Benchmark for Ba4PtO6 (R-3c)

Lattice constant c: calculated: DFT-r2SCAN 12.7 Å; DFT-PBEsol 12.68 Å; DFT-HSE06 12.65 Å | experiment: 12.617 Å (K4CdCl6 type)
Volume: calculated: SevenNet-l3i5 (machine-learned potential) 18.25 Å³/atom; DFT-PBE 18.03 Å³/atom; DFT-HSE06 17.4 Å³/atom; r2SCAN0 17.23 Å³/atom; DFT-r2SCAN 17.5 Å³/atom; r2SCAN+rVV10 17.21 Å³/atom; DFT-PBEsol 17.34 Å³/atom | experiment: 17.26 Å³/atom (diffraction)
Lattice constant a: calculated: DFT-PBEsol 10.21 Å; DFT-HSE06 10.23 Å; DFT-r2SCAN 10.24 Å | experiment: 10.21 Å (diffraction)